Simulation summary

compound	space group	case	functional	result	measured
Sm<sub>2</sub>Au<sub>2</sub>Hg	P4/mbm	-	r2SCAN+rVV10	bulk modulus B 89 GPa	-
Ca3GeO	Pnma	gap: HSE06, wavelength: 589, thickness: 500	r2SCAN+rVV10 with independent particles and HSE06's gap	polarization anisotropy of the absorption onset 0.02 eV; absorption coefficient at 589 nm 24.34 per μm; photovoltaic efficiency limit for an absorber thickness of 500 nm 20.6 %; high-frequency dielectric constant ε<sub>∞</sub> in the independent-particle approximation 12.29	-
ThSiO<sub>4</sub>	P2<sub>1</sub>/c	-	hybrid DFT (HSE06)	theoretical minimum direct band gap 7.08 eV	-
cubic YMn7O12	No. 204	(110)-oriented surface	DFT (r2SCAN)	surface energy per unit area 1.12 J/m^2	-
La3Rh7Pd2	R-3m	-	DFT (r2SCAN)	mass per unit volume 10.24 g cm⁻³; formation energy ΔE<sub>cp</sub> relative to the most competing phases 13 meV atom⁻¹; cohesive energy per atom 5.44 eV/atom; density of states at the Fermi level 0.78 per eV per atom	-
Ca<sub>5</sub>Ge<sub>3</sub>	I4/mcm	-	r2SCAN+rVV10	total magnetic moment per atom 0.00 μ_B/atom	-
YSc2Mg2	Cmcm	(110) surface	DFT (r2SCAN)	surface energy per unit area 1.13 J/m^2	-
La<sub>4</sub>O<sub>4</sub>Se<sub>3</sub>	Amm2	-	optB86b-vdW	cell volume per atom 20.8 Å³ per atom	volume 21.02 Å³/atom (298 K, diffraction)
Nb<sub>2</sub>Mn<sub>3</sub>Al	P6<sub>3</sub>/mmc	(11-21) surface plane	DFT (r2SCAN)	surface energy per unit area 2.34 J/m^2	-
FeSi-type TcSi	-	(110) surface plane	DFT (r2SCAN)	work function Φ 4.97 eV	-
TbPdIn	P-62m	-	DFT (r2SCAN)	modulus of elasticity in shear 30 GPa; Young modulus 81 GPa	-
Na<sub>2</sub>ZnSe<sub>2</sub>	Ibam	-	hybrid DFT (HSE06)	theoretical minimum direct band gap 2.81 eV; theoretical fundamental gap including spin–orbit effects 2.69 eV; mass per unit volume 3.73 g cm⁻³; formation energy ΔE<sub>cp</sub> relative to the most competing phases 6 meV atom⁻¹	band gap 2.9 eV (powder, diffuse reflectance)
ScZr<sub>2</sub>In	I4/mmm	-	DFT (r2SCAN)	largest atomic magnetic moment 0.26 μ_B; saturation magnetization 0.00 T; modulus of the electron spin polarization P(E<sub>F</sub>) 0.00 %; energy of the lowest non-ferromagnetic order relative to the ferromagnetic state -14 meV per magnetic atom	-
MnRuAs	P-62m	-	DFT (r2SCAN)	mass per unit volume 8.65 g cm⁻³; formation energy ΔE<sub>cp</sub> relative to the most competing phases -75 meV atom⁻¹; cohesive energy per atom 4.52 eV/atom; density of states at the Fermi level 0.20 per eV per atom	-
Ca<sub>2</sub>Cu<sub>2</sub>Ga	Immm	(112) surface plane	DFT (r2SCAN)	work function Φ 3.21 eV	-
tetragonal CePd2In6Sn	No. 139	-	r2SCAN+rVV10	ΔE<sub>f</sub> -0.53 eV/atom	-